Simulation summary

| Crystal | Symmetry | Case | Functional | Remark | Result | expt. |
|---|---|---|---|---|---|---|
| ordered Cd0.5Hg0.5S | P3m1 | neutral S vacancy (V_S) (site 5 of 6), 36-atom cell | HSE06@PBE | - | calculated widest band gap in the vicinity of the Fermi level 1.287 eV; calculated HOMO-LUMO energy gap ΔEHL 1.287 eV | - |
| α-quartz germanium dioxide | P3221 | (0001) surface, 9.5 Å film | rSCAN | - | EA 4.8 eV | - |
| Ag2GeS3 | Cmc21 | (100) surface, 5.8 Å film | DFT (PBEsol) | - | average distance from each atom to its closest neighbor 2.286 Å; separation of the film's two opposite outermost atomic planes 3.860 Å; shortest interatomic distance 2.193 Å | - |
| Ge2SiH | - | nanosheet, with Br for the outermost H | DFT (PBEsol) | - | calculated Eg (direct) 0.636 eV | - |
| CsCl-type LiPb | - | (1 1 0) surface, 7.4 Å film | PBE+D3 | - | electronic DOS in a window of about ±0.2 eV centered on the Fermi energy 0.340 states/eV per atom | - |
| Sn4PbGe3Se8 | - | sheet | DFT (PBE) | - | average distance from each atom to its closest neighbor 2.658 Å; thickness between the outermost atoms 2.880 Å; unit cell dimension a 8.852 Å; cell parameter along the b axis 16.68 Å; mean interatomic distance between germanium and its 3 nearest neighbouring atoms 2.638 Å; mean interatomic distance between lead and its 3 nearest neighbouring atoms 2.910 Å | - |
| wurtzite MgTe | P63mc | (10-10) surface, 4.0 Å film | HSE06@PBE | - | ionization potential 6.3 eV | - |
| Na2PdAs2 | Cmcm | (1 0 0) surface, 9.0 Å film | DFT (PBE) | - | surface formation energy 0.4 J m-2 | - |
| ordered Hf0.25Zr0.75Ge0.5Si1.5 | C2 | - | r2SCAN meta-GGA | - | electronic DOS in a window of about ±0.4 eV centered on the Fermi energy 0.300 states/eV per atom | - |
| Ge9SnSi2 | Cm | - | DFT-LDA | - | formation enthalpy 0.0 eV/atom | - |
| zincblende zinc sulfide | - | (1 1 0) surface, 9.5 Å film | HSE06 hybrid DFT | - | ionization potential 6.7 eV | ionisation energy = 7.5 eV ((110) face, photoemission) |
| La2Zn6PbSi3 | P-6m2 | - | DFT (PBEsol) | - | V/N 19 A^3/atom | - |
| ordered In0.25Ga0.75Se | P21/m | Si atom occupying an In lattice site (Si_In), 1 in 4 | PBE+D3(BJ) | - | unit cell dimension a 6.640 Å; cell parameter along the b axis 3.816 Å; cell parameter along the c axis 15.99 Å; ⟨dNN⟩ (dopant site, 4-fold coordination) 2.396 Å; relative change in mean atomic volume -1.550 % | - |
| cubic indium nitride | - | (1 1 0) surface, 7.0 Å film | DFT (PBEsol) | - | ionization potential 5.4 eV | - |
| iron selenide (FeSe) | P4/nmm | nanosheet, 3 layers | revPBE | doubtful | E_vac − EF 4.1 eV | FeSe (P4/nmm): work function = 5.05 eV (on the (001) face, by laser photoemission, on a cleaved crystal) |
| ordered Mg0.75Zn0.25SiO3 | C2 | - | DFT (PBEsol) | - | V/N 14 A^3/atom | - |
| WSSe | P-3m1 | nanosheet, 2 layers | r2SCAN meta-GGA | - | direction-averaged hole mass mh (harmonic mean) 1.184 m_0 | - |
| khatyrkite (Al2Cu) | - | (1 0 0) surface, 11.9 Å film | PW91 | - | electronic DOS in a window of about ±0.2 eV centered on the Fermi energy 0.397 states/eV per atom | - |
| tetragonal rutile vanadium dioxide | - | (1 0 0) surface, 13.6 Å film | revPBE | - | electronic DOS in a window of about ±0.2 eV centered on the Fermi energy 0.710 states/eV per atom | - |
| ordered PbS0.8Te0.2 | I4/m | - | HSE06@PBE | - | calculated band gap 0.5 eV | - |
| CdZnPF | P-6m2 | - | DFT-LDA | - | formation enthalpy -0.9 eV/atom | - |
| WAl12 | Im-3 | (0 0 1) surface, 3.8 Å film | DFT (PBEsol) | - | electronic DOS in a window of about ±0.2 eV centered on the Fermi energy 0.644 states/eV per atom | - |
| ordered Hf0.5Ti0.5Sb0.5P0.5 | P63mc | - | PET-OMat-S (machine-learned potential) | - | V/N 19 A^3/atom | - |
| MnFeNi2 | I-4m2 | (1 0 0) surface, 7.1 Å film | DFT (PBE) | - | E_vac − EF 4.3 eV | - |